AlPSiS (P3m1) was studied in MACE-MPA-0+D3(BJ) (machine-learned potential), where its Hill shear modulus equals 24.61 GPa, its Hill-averaged Young's modulus equals 63.03 GPa, its second-order elastic constant C11 equals 132.4 GPa, its second-order elastic constant C12 equals 48.79 GPa, its second-order elastic constant C13 equals 18.58 GPa and its second-order elastic constant C33 equals 52.17 GPa.
Within DFT (PBEsol), TiTaNb2 (Fm-3m, no. 225) is found to have a DOS near EF (about ±0.2 eV) of 1.792 states/eV per atom, a ⟨vF⟩ of 4.181 10⁵ m/s, a Hill shear modulus of 27.04 GPa, a Hill-averaged Young's modulus of 77.01 GPa, a second-order elastic constant C11 of 214.8 GPa and a second-order elastic constant C12 of 146.6 GPa.
Within WC, GaSb6P2As5 (R3m, no. 160) is found to have an atomic volume of 27.3 Å³ per atom.
Within DFT (LDA), ordered CuAlTe0.5Se0.5S (P1, no. 1) is found to have an electron effective mass m* of 0.18 m0.
ZrGe2O6 (P-31m, no. 162) was studied in DFT (PBEsol) (remark: doubtful), where its electron effective mass m* equals 0.82 m0.
LuAgSSe (R-3m, no. 166) ((11-20)-plane biaxial strain: +1.5%) was studied in DFT (r2SCAN), where its ε(0) equals 22.5.
AuCu3In2 (Amm2, no. 38) was studied in hybrid DFT (HSE06), where its computed electronic band gap equals 0.00 eV.
LaMo2Si2C (P4/mmm, no. 123) (uniaxially strained by +2.4% along [110]) was studied in hybrid DFT (HSE06), where its computed electronic band gap equals 0.00 eV.
Tl2SnHg2Te4 (C2/m) was studied in MS0, where its computed electronic band gap equals 0.19 eV.
InP (P63/mmc) was studied in DFT (r2SCAN), where its atomic volume equals 21.1 Å³ per atom. In experiments on InP (F-43m), the volume is 25.41 Å³/atom (diffraction).
Within DFT (r2SCAN), Hf2NbIn (P4/mmm, no. 123) is found to have an atomic volume of 20.9 Å³ per atom.
MoNi (P21/m, no. 11) was studied in DFT (r2SCAN) (remark: doubtful), where its ⟨vF⟩ equals 3.363 10⁵ m/s.